Computed values

Calculations on Ba₂OTe in P4/nmm, no. 129 with r²SCAN+rVV10 yield a V/N of 36 Å³/atom. Experiment gives it a volume of 31.49 Å³/atom (200 K, diffraction).